Simulation summary

* LiTl2CoF6 (C2/c): r2SCAN meta-GGA calculated lowest unoccupied minus highest occupied band energy on the Brillouin-zone sampling grid (can exceed the band gap, 0 if smaller than 0.1 eV) 0.96 eV
* hafnium tantalum oxide HfTaO4 (P-42_1m): HSE06 hybrid DFT calculated E_g 0.0 eV
* CoNiCu5 intermetallic (Cm): r2SCAN meta-GGA electronic DOS in a window of about ±0.2 eV centered on the Fermi energy 0.543 states/eV per atom, spin polarization P close to the Fermi level -20.57 %, largest atomic spin magnetic moment 1.940 μ_B
* In3AlP4 (R-3m): r2SCAN meta-GGA lattice parameter a 3.808 Å, unit-cell edge length c 37.39 Å, ρ_calc 5.256 g/cm3, nearest-neighbor distance averaged over all atoms 2.668 Å, shortest P–neighbor distance in the first coordination shell 2.572 Å, distance from phosphorus to the furthest atom in its first coordination sphere 2.764 Å
* Mo6Al7 intermetallic (R-3m), +2% uniaxial strain along [0001]: TM electronic DOS in a window of about ±0.4 eV centered on the Fermi energy 0.584 states/eV per atom
* CaAuBi (P63/mmc): rev-vdW-DF2 bulk modulus 47 GPa
* MoFe2Pt3 intermetallic (P4/mmm), -2.4% biaxial strain in the (001) plane, other dimensions held: OFR2 electronic DOS in a window of about ±0.2 eV centered on the Fermi energy 0.643 states/eV per atom, spin polarization P close to the Fermi level -6.36 %, largest atomic spin magnetic moment 2.876 μ_B
* cesium sodium bromide Cs2Na3Br5 (C2/m): PET-MAD-S 1.6+D3(BJ) (machine-learned potential) bulk modulus 18 GPa
* Cd2Al intermetallic (Immm): SCAN electronic DOS in a window of about ±0.4 eV centered on the Fermi energy 0.339 states/eV per atom
* BiS (P-3m1), +2.4% shear strain between [1-100] and [0001]: DFT-LDA calculated E_g 0.0 eV
* Ga4PAsSb2 (Amm2), at 1 GPa: DFT-LDA (remark: doubtful: the gap is so narrow that the bands may be crossed or inverted) calculated minimum vertical band gap 0.098 eV
* Sr4CaZn intermetallic (P4/mmm), -3.6% biaxial strain in the (001) plane, other dimensions held: HSE06 hybrid DFT electronic DOS in a window of about ±0.2 eV centered on the Fermi energy 0.947 states/eV per atom, energy difference ΔE with respect to the unstrained lattice 13.81 meV per atom, ⟨σ_∥⟩ (tension positive) -1.446 GPa
* Si (C2/m): r2SCAN meta-GGA frequency of the lowest Γ-point optical mode (negative values denote imaginary frequencies) 99.46 cm^-1
* zinc rhodium silicide ZnRhSi2 (P4/nmm): HSE06 hybrid DFT electronic DOS in a window of about ±0.2 eV centered on the Fermi energy 0.248 states/eV per atom
* Zr2Ta3Cr intermetallic (R-3m), +1.2% uniaxial strain along [1-100]: r2SCAN meta-GGA V/N 19 Å3/atom
* CrFe2Ni5 (I4/mmm): PBEsol+DMFT largest lasting magnetic moment of any d shell in the paramagnetic regime 2.039 μ_B, largest instantaneous d-electron local moment 2.607 μ_B
* HfZrNi8As4 (Cmmm): MACE-MPA-0 (machine-learned potential) G_VRH 59.94 GPa, isotropic Young's modulus in the Voigt–Reuss–Hill (VRH) scheme 160.4 GPa, Hill-averaged Poisson ratio 0.338, longitudinal wave speed c_L in a polycrystal 5.187 km s⁻¹, transverse acoustic velocity v_T in polycrystalline form 2.566 km s⁻¹, Debye temperature from elastic constants 359.8 K
* CoAl2Si2 (C2/m): DFT-LDA electronic DOS in a window of about ±0.2 eV centered on the Fermi energy 0.289 states/eV per atom
* CuRhAl12 (R-3): MACE-MPA-0 (machine-learned potential) bulk modulus 97 GPa
* CdHfO3 (R3), R3 order with 88% unlike pairs: MACE-MPA-0 (machine-learned potential) V/N 13 Å3/atom
* Sr2Pt3AuSn4 (P-4m2): PET-OMat-S (machine-learned potential) (remark: without LO-TO splitting) maximum zone-center phonon frequency (no LO-TO splitting) 174 cm^-1
* MnRh2WO8 (Cmmm), -2.4% biaxial strain in the (100) plane: OFR2 electronic DOS in a window of about ±0.4 eV centered on the Fermi energy 0.372 states/eV per atom, spin polarization P close to the Fermi level 9.73 %, largest atomic spin magnetic moment 2.659 μ_B
* Zn2SiO4 (zinc orthosilicate) (I-42d): SevenNet-l3i5 (machine-learned potential) V/N 12 Å3/atom; vs experiment: Zn2SiO4 (R-3): volume = 12.46 Å³/atom (diffraction)
* Cs2GeF2Br2Cl2 (Fmmm): PET-MAD-S 1.6 (machine-learned potential) V/N 30 Å3/atom